Computed values

- orthorhombic AlB2N3 (Imm2), pressure: 5 GPa: LDA volume 7.0 Å³ per atom
- monoclinic W3Si2Ge4 (C2): SG4 volume 14.4 Å³ per atom
- rhombohedral Bi2Pt2Pd (R-3m), (0001) in-plane biaxial strain of +2%: PBEsol volume 21.2 Å³ per atom
- cubic InSrBaAsO6 (F-43m): PBEsol volume 12.7 Å³ per atom
- tetragonal LaTeF (P4/nmm): r²SCAN volume 23.6 Å³ per atom
- rhombohedral Zn3CdMgTe5 (R3m): r²SCAN+D3(BJ) volume 30.3 Å³ per atom
- monoclinic Sn2PbTe2Se (C2): PBEsol (remark: doubtful: it relaxed to a cell whose proportions differ from the given one's by over 8%) volume 30.2 Å³ per atom
- cubic InRhPtSc (F-43m): LDA volume 16.2 Å³ per atom
- monoclinic Si2N2O (Cc): PBEsol volume 11.3 Å³ per atom; vs observed: Si2N2O (Cmc21): volume = 11.70 Å³/atom (diffraction)
- NbAg4 (I4/m): HSE06 volume 17.4 Å³ per atom
- orthorhombic Pb3CdTeSSe2 (Amm2): PBEsol volume 28.3 Å³ per atom
- trigonal ScInK2S4 (P-3m1): r²SCAN volume 23.5 Å³ per atom
- ferroelectric orthorhombic HfO2, -0.5% [100] uniaxial strain: optPBE-vdW volume 11.3 Å³ per atom; vs observed: unstrained HfO2 (P21/c): volume = 11.53 Å³/atom (diffraction)
- rhombohedral Zr3O (R-3c): HISS volume 17.8 Å³ per atom; vs observed: volume = 17.83 Å³/atom (diffraction)
- orthorhombic SnPb2S3 (Immm), (010) in-plane biaxial strain of +0.5%: HSE06 volume 26.2 Å³ per atom
- WP (I41md): r²SCAN-L volume 14.7 Å³ per atom; vs observed: WP (Pnma): volume = 14.39 Å³/atom (diffraction)
- trigonal V3Zr3C2N4 (P3m1): N12 volume 10.2 Å³ per atom
- orthorhombic ZnCuRbSe2 (Cmme): r²SCAN volume 26.0 Å³ per atom
- MoOBr2I2 (C2/m), -0.75% biaxial strain in the (001) plane: r²SCAN+rVV10 volume 27.5 Å³ per atom
- ilmenite-type NbLiO3, (11-20) in-plane biaxial strain of +1%: r²SCAN volume 11.3 Å³ per atom; vs observed: unstrained NbLiO3 (R-3): volume = 11.26 Å³/atom (diffraction)
- rhombohedral Lu2O3 (R-3): PET-OMAD-S+D3(BJ) (machine-learned potential) volume 14.1 Å³ per atom; vs observed: Lu2O3 (I213): volume = 14.02 Å³/atom (diffraction)
- tetragonal Ru2HfSb2 (I4/mmm): HSE06 volume 19.5 Å³ per atom
- tetragonal B2CS (I-42d): MACE-MPA-0 (machine-learned potential) volume 9.2 Å³ per atom
- trigonal InLiTe2 (P-3m1): HSE06 volume 26.9 Å³ per atom
- monoclinic Pt2P3N (P21), -4.5% [010] uniaxial strain: MACE-MPA-0 (machine-learned potential) volume 14.2 Å³ per atom
- monoclinic ordered W0.2Mo0.8 (C2/m): PET-OMAD-S (machine-learned potential) volume 15.4 Å³ per atom
- In2Al3N5 (R3m), at 10 GPa: PBEsol volume 11.7 Å³ per atom
- La3Tl3Se2STe3 (Cm): PET-OMat-S (machine-learned potential) volume 35.2 Å³ per atom
- cubic AlIrRuZr (F-43m): rev-vdW-DF2 volume 15.6 Å³ per atom
- orthorhombic ordered AlP0.25As0.75 (Amm2), pressure: 2 GPa: PBEsol volume 21.7 Å³ per atom
- monoclinic VLuS4 (C2/c): PBEsol volume 18.7 Å³ per atom
- tetragonal SnZn2GeN4 (I-4), -1% [001] uniaxial strain: PET-OMat-S+D3(BJ) (machine-learned potential) volume 12.5 Å³ per atom